Computed values

## titanium dioxide (P3121)
DFT-r2SCAN results
theoretical E_g (direct): 4.030 eV
measured: TiO2 (anatase, I41/amd): smallest direct gap = 3.5 eV

## SnGe (F-43m)
DFT-PBE results
bulk elastic modulus: 44 GPa

## HgCdSSe (P3m1)
DFT-PBE results
length of lattice vector a: 4.312 Å
cell length c: 7.055 Å
density ρ: 6.199 g/cm³
average distance from each atom to its closest neighbor: 2.620 Å

## Cd3Pb3S2Se4 (P4mm)
PET-MAD-S 1.6 (machine-learned potential) results
mean atomic volume: 25.6 Å3/atom

## hexagonal boron nitride, (0001) in-plane biaxial strain of +0.5%
rev-vdW-DF2 results
lattice strain Δd/d_0 of the (0001) planes: 0.087 %

## In2AsP (P3m1), (0001) in-plane biaxial strain of +2%
B3PW91 results
theoretical E_g (direct): 0.890 eV

## LiBGeO4 (I-4)
DFT-PBEsol results
mean atomic volume: 10.2 Å3/atom
measured: volume = 9.99 Å³/atom (diffraction)

## SnZn4SiO8 (I-4)
DFT-r2SCAN results
remark: doubtful
harmonic mean of the directional hole effective masses: 3.150 m₀